Calculated properties

- BaRhSbF (P4/nmm): DFT-r2SCAN volume 23.0 Å^3/atom
- SrSeO$_{4}$ (P2$_{1}$/c): DFT-r2SCAN mass density 4.38 g/cm^3, energy relative to competing phases -141 meV atom⁻¹, cohesive energy E$_{c}$ 4.47 eV atom⁻¹; vs experiment: density 4.23 g/cm³ (monoclinic)
- D019 Ni$_{3}$In: DFT-r2SCAN net spin moment 0.00 μB per atom
- CsMn$_{3}$O$_{4}$ (P$\bar{6}$2c): r²SCAN+U mass density 4.12 g/cm^3, density of states at the Fermi energy 0.35 per eV per atom
- LiNiF4 (P21/c), element: Li: DFT-r2SCAN average lithium binding energy E$_{b}$ 6.65 eV atom⁻¹, average open-circuit voltage (OCV) for full lithium removal 6.65 V, (V$_{filled}$ − V$_{empty}$)/V$_{empty}$ for Li insertion 6.6 %, ΔE vs. competing phases (all Li extracted) 27 meV atom⁻¹, average voltage for full Li extraction 6.65 V
- cubic perovskite KVF$_{3}$, double counting: following, kelvin: 600: PBEsol+DMFT at 600 K magnetic-ion contribution to the states at the poorer edge of the DMFT gap (0 if there is no gap or a wide band sets it) 82 %
- CsCu$_{3}$Se$_{2}$ (P$\bar{3}$m1): DFT-PBE mass density 4.30 g/cm^3, energy relative to competing phases -15 meV atom⁻¹, cohesive energy E$_{c}$ 3.22 eV atom⁻¹
- CaSiF6 (Fm-3m, no. 225): DFT-r2SCAN heat of formation -3.77 eV atom⁻¹; vs experiment: CaSiF6 (tetragonal): formation enthalpy -2824 kJ/mol (298.15 K)
- MgV$_{3}$Ni$_{2}$B$_{4}$ (Pmmm): DFT-PBE mass density 5.56 g/cm^3, energy relative to competing phases 102 meV atom⁻¹, cohesive energy E$_{c}$ 5.77 eV atom⁻¹, density of states at the Fermi energy 0.78 per eV per atom
- Be6B2O9 (C2): DFT-r2SCAN shear modulus μ 166 GPa, E-modulus 400 GPa
- TlAlSiTe$_{4}$ (P2): HSEsol volume 33.7 Å^3/atom
- Li$_{7}$PH$_{4}$ (I4/mmm): DFT-r2SCAN volume 10.2 Å^3/atom
- MoO3 (P4/nmm): r²SCAN+U volume 14.2 Å^3/atom; vs experiment: MoO3 (Pnma): volume 12.69 Å³/atom (diffraction)
- perovskite KNiF$_{3}$ (Pm$\bar{3}$m): DFT (HSE06) energy gap E$_{g}$ of the HSE06 starting point for one-shot GW 6.22 eV
- K$_{2}$NaSbS$_{3}$ (Cc): DFT-r2SCAN heat of formation -1.10 eV atom⁻¹
- CsBaCo2O5 (Cm): r²SCAN+U heat of formation -1.61 eV atom⁻¹